Calculated properties

With MACE-MPA-0+D3(BJ) (machine-learned potential), we obtain for a 2D sheet of ordered Hg0.5Zn0.5Cl2 (uniaxial strain εyy = +3%, y in-plane and ⊥ shortest lattice vector) an E_strained − E_unstrained of 1.822 meV atom⁻¹ and a uniaxial membrane stress (negative in compression) of 0.475 N/m.
Calculations on CaFCl (P4/nmm) (under biaxial strain of +1.5% in the (001) plane) with GW (G₀W₀@PBE) yield a calculated VBM–CBM gap of 8.9 eV.
Calculations on C15 Laves phase BaPt2 with PET-MAD-S 1.6 (machine-learned potential) yield a cell volume per atom of 21 A^3/atom.
With PBE, we obtain for HfZrAs2P2 (Pm) a calculated VBM–CBM gap of 0.0 eV.
With PBEsol, we obtain for nickel selenide (P42/mmc) a DOS within ~0.2 eV of EF of 0.588 states/eV per atom, a mean carrier speed at the Fermi energy of 2.016 10⁵ m/s, a Voigt–Reuss–Hill shear modulus of 12.49 GPa, an E_Hill of 35.86 GPa, a C11 of 145.2 GPa and a C12 of 28.26 GPa.
Calculations on ilmenite cadmium titanate (R-3) (under biaxial strain of +1% in the (0001) plane) with LDA yield a calculated direct band gap of 3.108 eV. Experimentally, CdTiO3 (R-3) has a band gap of 4.0 eV (film, 151.04 nm, UV-Vis transmission).
Calculations on a 2D sheet of CuNiBr4 with vdW-DF-cx yield a calculated VBM–CBM gap of 0.0 eV.
With PBEsol, we obtain for ordered Si0.5Ge0.5 (P3m1) an incompressibility of 82 GPa.
With vdW-DF-C09, we obtain for ordered Ba0.5Sr0.5Zr0.5Ti0.5O3 (Pmm2) (+1.5% axial strain in the [001] direction) a calculated direct band gap of 2.469 eV.
Calculations on BaEuTi2O6 (I-42m) with AM05+U yield a magnetization M of 0.7 μB per atom.
Calculations on Al2Ta (P6/mmm) with PBEsol yield a crystallographic density Dx of 8.149 g/cm3, an avg. NN distance rNN of 2.642 Å, a lattice parameter a of 4.474 Å, a cell parameter along the c axis of 2.761 Å and a ⟨d⟩ from the Ta site to its 14 NNs of 2.905 Å.
Calculations on chalcopyrite copper gallium diselenide (-0.5% axial strain in the [110] direction) with HSEsol yield a calculated direct band gap of 1.277 eV. In experiments on unstrained CuGaSe2 (chalcopyrite, I-42d), the band gap is 1.73 eV (low temperature).
Calculations on ordered Sn0.5Ge0.5 (P63/mmc) with GFN1-xTB (tight binding) (remark: doubtful: it relaxed to a cell whose proportions differ from the given one's by over 8%; without LO-TO splitting) yield a highest-frequency Γ mode without LO–TO splitting of 198 cm⁻¹.
Calculations on chalcopyrite silver gallium sulfide (+3% biaxial strain in (001), no Poisson relaxation) with PBE+D3 yield an E_strained − E_unstrained of 16.11 meV atom⁻¹ and an average of the two in-plane principal stresses (tension taken as positive) of 3.910 GPa.
With Stillinger-Weber (force field), we obtain for ordered Hg0.5Cd0.5Se0.5Te0.5 (Pmm2) a cell volume per atom of 31 A^3/atom.
With PBE, we obtain for MoPb2 (P6222) a cell volume per atom of 23 A^3/atom.